Ce2Co7B3 (P6/mmm): theory against experiment

Volume. Calculations give 11.66 Å³/atom with r²SCAN. In the lab it is 11.88 Å³/atom (diffraction).